Compound & Space group & System & Method & Result & experimental value \\
\hline
AlB$_2$Fe$_2$ MAB phase & - & -0.8% (001) biaxial strain & PBE & lattice constant a 2.891 Å; lattice constant b 10.93 Å; lattice constant c 2.872 Å; density 5.864 g/cm³; mean distance to the nearest neighbour 2.001 Å; shortest distance from Al to its first shell of neighbours 2.252 Å & AlB2Fe2 (Cmmm): a = 2.924, b = 11.033, c = 2.87 Å (polycrystal, on the paper's own axes) \\
corundum O$_3$V$_2$ & R$\bar{3}$c & - & PBEsol & lattice constant a 4.781 Å; lattice constant c 14.24 Å; density 5.296 g/cm³; mean distance to the nearest neighbour 1.949 Å & a = 4.942, c = 14.016 Å (diffraction), density = 4.87 g/cm³ (293 K) \\
Co$_5$Ir & C2/m & +1.5% strain applied along the [100] axis & PBEsol & lattice constant a 8.416 Å; lattice constant b 2.534 Å; lattice constant c 6.946 Å; density 12.04 g/cm³; mean distance to the nearest neighbour 2.443 Å; shortest distance from Ir to its first shell of neighbours 2.534 Å & - \\
BaSr2Sn3O9 & P4/mmm & - & PBE & lattice constant a 4.126 Å; lattice constant c 12.38 Å; density 6.407 g/cm³; mean distance to the nearest neighbour 2.226 Å & - \\
MgZnSe2 & P3m1 & +1% uniaxial strain along [1-100] & PBE & lattice constant a 4.174 Å; lattice constant c 6.772 Å; density 4.053 g/cm³; mean distance to the nearest neighbour 2.514 Å; shortest distance from Se to its first shell of neighbours 2.487 Å; longest distance from Se to its first shell of neighbours 2.609 Å & - \\
CsF$_9$Fe$_2$Rb$_2$ & P6$_3$/mmc & - & PBE+U & lattice constant a 6.297 Å; lattice constant c 14.93 Å & - \\
ordered MoSe$_{0.5}$Te$_{1.5}$ & P3m1 & under 1 GPa pressure & rev-vdW-DF2 & lattice constant a 3.460 Å; lattice constant c 13.59 Å; density 7.705 g/cm³; mean distance to the nearest neighbour 2.666 Å; shortest distance from Te to its first shell of neighbours 2.715 Å; longest distance from Te to its first shell of neighbours 2.726 Å & - \\
Sc3Al2InN6 & C2/m & - & PBEsol & lattice constant a 9.817 Å; lattice constant b 4.383 Å; lattice constant c 6.212 Å; density 5.082 g/cm³; mean distance to the nearest neighbour 2.106 Å; β of the conventional cell 108.6 ° & - \\
SSeSn & P$\bar{3}$m1 & - & PBE+D3(BJ) & lattice constant a 3.755 Å; lattice constant c 11.81 Å; density 5.290 g/cm³; mean distance to the nearest neighbour 2.642 Å; shortest distance from Se to its first shell of neighbours 2.703 Å; longest distance from Se to its first shell of neighbours 2.703 Å & a = 3.723 Å (CdI2 type (C6)) \\
Al$_6$NP$_3$Sb$_2$ & P3m1 & under 3 GPa pressure & r²SCAN & lattice constant a 3.859 Å; lattice constant c 19.22 Å; density 3.432 g/cm³; mean distance to the nearest neighbour 2.297 Å; shortest distance from Sb to its first shell of neighbours 2.525 Å; longest distance from Sb to its first shell of neighbours 2.631 Å & - \\
Ta2Nb2VMoN6 & P-6 & - & r²SCAN & lattice constant a 5.156 Å; lattice constant c 5.729 Å; density 9.803 g/cm³; mean distance to the nearest neighbour 2.058 Å; shortest distance from Nb to its first shell of neighbours 2.148 Å; longest distance from Nb to its first shell of neighbours 2.167 Å & - \\
rutile-type F$_2$Mn & - & - & PBEsol & lattice constant a 4.875 Å; lattice constant c 3.294 Å; density 3.942 g/cm³; mean distance to the nearest neighbour 2.092 Å & a = 4.87, c = 3.3 Å (rutile), density = 3980 kg/m³ (tetragonal, 298 K) \\